DFT results

orthorhombic PO2Cl (space group Pna2_1) by HSE06+D3 (remark: relaxed again to a b axis 13% shorter than its try's) → highest zone-centre vibrational wavenumber from HSE06, excluding the LO shift 1369 1/cm, HSE06-calculated ratio of the strongest infrared line's strength to the summed strength of all lines 32 %, IR intensity of the strongest mode (HSE06) 718 km/mol per formula unit, ΣI_IR/V (all modes, HSE06) 31.00 km/mol per Å³, strongest IR-active phonon frequency from the HSE06 hybrid functional 923 1/cm
Sr2Bi2O5 (space group Pnma) by DFT-HSE06 → highest zone-centre vibrational wavenumber from HSE06, excluding the LO shift 680 1/cm, IR intensity of the strongest mode (HSE06) 1614 km/mol per formula unit, ΣI_IR/V (all modes, HSE06) 32.34 km/mol per Å³, HSE06-calculated ratio of the strongest infrared line's strength to the summed strength of all lines 29 %, strongest IR-active phonon frequency from the HSE06 hybrid functional 533 1/cm
rock-salt GaN by DFT-HSE06 → highest zone-centre vibrational wavenumber from HSE06, excluding the LO shift 257 1/cm, IR intensity of the strongest mode (HSE06) 3180 km/mol per formula unit, ΣI_IR/V (all modes, HSE06) 170.61 km/mol per Å³, HSE06-calculated ratio of the strongest infrared line's strength to the summed strength of all lines 100 %, strongest IR-active phonon frequency from the HSE06 hybrid functional 257 1/cm; vs measured: GaN (F-43m): highest zone-centre phonon = 552 cm⁻¹
orthorhombic Cu3VO4 (space group Pmn2_1) by DFT-HSE06 → highest zone-centre vibrational wavenumber from HSE06, excluding the LO shift 825 1/cm, IR intensity of the strongest mode (HSE06) 1364 km/mol per formula unit, ΣI_IR/V (all modes, HSE06) 54.02 km/mol per Å³, HSE06-calculated ratio of the strongest infrared line's strength to the summed strength of all lines 27 %, strongest IR-active phonon frequency from the HSE06 hybrid functional 712 1/cm